crystal	symmetry	system	experiment	functional	remark	result
WMoSeTe3	P3m1, No. 156	neutral Se-on-Mo antisite (Se_Mo), 24-atom simulation cell	-	rev-vdW-DF2	-	average outward movement of the atoms coordinating the defect site 0.171 Å; maximum host-atom displacement 0.243 Å
L12 FeNi3(111) slab	-	film thickness 8.1 Å	-	DFT-PBEsol	-	net spin moment 1.17 μ_B/atom
galena (PbS)	Fm-3m	(110) surface, 14.6 Å film	PbS (Fm-3m): work function 4.8 eV	DFT-PBEsol	-	work function φ 4.22 eV
HfNbS4	P-3m1	N substituting for S (next to 3 Hf), 6.25% N	-	PBE+D3(BJ)	-	density of electronic states g(E) within roughly 0.4 eV on either side of the Fermi level 0.370 states/eV per atom
Cd2HgCl6	C2/m	sheet, 2 layers	-	DFT (LDA)	-	calculated minimum direct band gap 2.660 eV
Ta	Im-3m	Mo substituting for Ta, 3.12% Mo	-	DFT-PBE	-	density of electronic states g(E) within roughly 0.4 eV on either side of the Fermi level 1.253 states/eV per atom
Hf2W2N5	C2/m, No. 12	-	-	rev-vdW-DF2	-	density of electronic states g(E) within roughly 0.2 eV on either side of the Fermi level 0.206 states/eV per atom
La4Y2O9(001) slab	C2/m, No. 12	film thickness 8.8 Å	-	DFT-PBE	-	calculated electronic band gap 3.44 eV
AlN	-	(10-10) thin film, t ≈ 14 Å, outermost Al atoms replaced with Ga	-	DFT-PBE	-	electron affinity χ 3.43 eV
HfTi3N2	Amm2, No. 38	As incorporated on the N sublattice (As_N) (next to 1 Hf and 5 Ti), 1 out of 8	-	DFT-r2SCAN	-	density of electronic states g(E) within roughly 0.4 eV on either side of the Fermi level 0.476 states/eV per atom
tetragonal PbTiO3	P4mm, No. 99	-	a = 3.904, c = 4.15 Å (tetragonal perovskite, 298 K), density 7.82 g/cm³ (macedonite, tetragonal, natural mineral)	DFT-PBE	-	unit-cell edge length a 3.842 Å; c-axis length 4.760 Å; density 7.162 g/cm³; mean distance to the closest neighbouring atom 1.993 Å; mean nearest-neighbour (NN) distance of lead for a coordination number of 4 2.488 Å
InAlGaSbAs2	C2, No. 5	-	-	r2SCAN+D3(BJ)	-	direction-averaged hole mass mh (harmonic mean) 0.114 m0
Ga3AsSb2	P3m1	-	-	DFT (LDA)	doubtful	density of electronic states g(E) within roughly 0.4 eV on either side of the Fermi level 0.053 states/eV per atom
InGaZnO4	Cm, No. 8	-	InGaZnO4 (R-3m): band gap 3.27 eV (powder, optical gap)	DFT-PBE	-	calculated electronic band gap 1.36 eV
HfZrN2(001) slab	I4_1/amd, No. 141	film thickness 9.0 Å	-	DFT-PBE	doubtful: it includes the strain energy of another functional's geometry	surface formation energy 1.43 J/m^2
zinc-blende AlSb(110) slab	-	film thickness 8.7 Å	ionisation energy 5.22 eV (single crystal, (110) face, 2e+17 carriers per cm³, 300 K, p-type, photoemission threshold)	HSEsol	-	ionization potential (IP) 5.36 eV
Li6AgZn	R-3m, No. 166	-	-	PET-OMat-S (machine-learned potential)	-	GH 7.03 GPa; VRH Young's modulus 19.21 GPa; single-crystal elastic constant C11 42.19 GPa; single-crystal elastic constant C12 17.79 GPa; single-crystal elastic constant C13 11.64 GPa; single-crystal elastic constant C33 48.31 GPa
Al5InTe3Se3	-	sheet	-	DFT-r2SCAN	-	mixing enthalpy ΔH_mix with respect to In2TeSe and Al2TeSe in the same 2D structure 6.663 meV atom⁻¹
spinel Cd2SiO4	-	-	-	DFT-PBEsol	-	formation enthalpy -1.79 eV/atom
Zn3STe2	P3m1	(11-20) surface, 8.3 Å film	-	rSCAN	doubtful: it includes the strain energy of another functional's geometry	surface formation energy 0.24 J/m^2
WMoN2(11-20) slab	P3m1, No. 156	film thickness 4.4 Å	-	DFT (LDA)	doubtful: it includes the strain energy of another functional's geometry	surface formation energy 1.92 J/m^2
LiVO3	C2/c	-	-	DFT-PBEsol	-	formation enthalpy -2.41 eV/atom
Si3CGe2	Cm, No. 8	B incorporated on the C sublattice (B_C) (site 2 of 2), B doping level: 16.7%	-	DFT-r2SCAN	-	density of electronic states g(E) within roughly 0.4 eV on either side of the Fermi level 0.087 states/eV per atom
CoNiAl2(001) slab	P2_1, No. 4	film thickness 4.6 Å	-	DFT-r2SCAN	-	work function φ 4.41 eV
NaLiGaH2	I4mm, No. 107	-	-	PET-OMat-S (machine-learned potential)	without LO-TO splitting	highest optical phonon frequency at Γ 1138 cm⁻¹
Sn2GeSi(11-20) slab	R3m, No. 160	film thickness: 4.3 Å, termination: H	-	DFT-PBEsol	-	electron affinity χ 3.22 eV
Sc2Ge2S5	P-3m1, No. 164	2D form, 1-layer-thick film	-	DFT-PBE	-	ionization potential (IP) 6.10 eV
Cd2Zn3S5	R3m, No. 160	-	-	DFT-PBEsol	-	calculated electronic band gap 1.33 eV
MgHgTe2(11-20) slab	R3m, No. 160	film thickness 9.2 Å	-	rVV10	-	electron affinity χ 4.20 eV
Th3In5	Cmcm	Pb substituting for In (site 2 of 3), 1 in 20	-	DFT-PBEsol	-	energy of substitution 0.19 eV
PdNiGe2(100) slab	Pmn2_1, No. 31	film thickness 7.0 Å	-	MACE-MPA-0 (machine-learned potential)	-	surface formation energy 1.15 J/m^2
MgZn5S2Se3Te	Pm, No. 6	-	-	DFT-r2SCAN	-	mean atomic volume 23.1 Å^3/atom